Computed values

Compound & Symmetry & Case & Functional & Computed E$_{g}$ [eV] & lab value \\
\hline
CdSn$_{5}$Te$_{6}$ & C2/m & +3% (001) biaxial strain, out-of-plane dimension fixed & HSE06 & 0.0 & - \\
CsKOsO$_{4}$ & I$\bar{4}$ & - & vdW-DF3-opt1 & 1.5 & - \\
AgF$_{2}$H & R$\bar{3}$m & at a pressure of 8 GPa & AM05 & 1.5 & - \\
SiN2 & Pa-3 & +2.4% biaxial strain in the (001) plane & HSE06 & 6.5 & - \\
ordered Hf$_{0.5}$Zr$_{0.5}$PtPd$_{2}$ & P4/mmm & +1.6% isotropic strain within the (110) plane & PBEsol & 0.0 & - \\
SnGe$_{2}$ & C222$_{1}$ & - & HSE06 & 0.5 & - \\
Cd$_{3}$STe$_{2}$ & Imm2 & - & r2SCAN & 1.0 & - \\
Hf$_{5}$Se$_{4}$ & I4/m & in the unit cell of Hf$_{5}$Te$_{4}$ & HSE06 & 0.0 & - \\
N & P6$_{3}$/mmc & - & r2SCAN+D3(BJ) & 7.4 & N2 (Pa-3): optical gap 8.5 eV (film, 6 K, VUV absorption) \\
Cu$_{2}$GaTiS$_{4}$ & I$\bar{4}$ & in the unit cell of Cu$_{2}$GaAlS$_{4}$ & PBEsol & 0.0 & - \\
CrF$_{6}$ & R$\bar{3}$ & - & LDA & 1.8 & - \\
CsNaTlBi & R3m & - & optB86b-vdW & 0.5 & - \\